Computed values

With PET-OMAD-S (machine-learned potential), we obtain for orthorhombic InAlPAs (space group #25) (-0.5% biaxial strain in the (001) plane) an average volume per atom of 24 A^3/atom.

When unstrained NaF (Fm-3m) is measured, the volume is 12.44 Å³/atom (303 K, diffraction). Calculations on rock-salt sodium fluoride (-1% uniaxial strain along [110]) with DFT (PBE) yield an average volume per atom of 13 A^3/atom.

In experiments on Rb2PdBr6 (Fm-3m), the volume is 27.94 Å³/atom (diffraction). With DFT (PBE), we obtain for vacancy-ordered double perovskite rubidium hexabromopalladate(IV) an average volume per atom of 34 A^3/atom.

Experimentally, unstrained AlN (P63mc) has a volume of 10.43 Å³/atom (diffraction). With PET-MAD-S 1.6+D3(BJ) (machine-learned potential), we obtain for aluminium nitride (-1% biaxial strain in the (0001) plane) an average volume per atom of 10 A^3/atom.

Measurements on AuCd (Pmma) find a volume of 18.27 Å³/atom (diffraction). Calculations on γ2′-AuCd with r2SCAN meta-GGA yield an average volume per atom of 19 A^3/atom.

With DFT (PBEsol), we obtain for tetragonal Pb2SnS2Se (space group #139) an average volume per atom of 26 A^3/atom.

As measured, AuCu (P4/mmm) has a volume of 14.39 Å³/atom (diffraction). Calculations on AuCu I with DFT (PBEsol) yield an average volume per atom of 14 A^3/atom.

Experiment gives IrO2 (P42/mnm) at ambient pressure a volume of 10.68 Å³/atom (diffraction). With DFT (PBEsol), we obtain for rutile-type iridium(IV) oxide (at 4.5 GPa) an average volume per atom of 10 A^3/atom.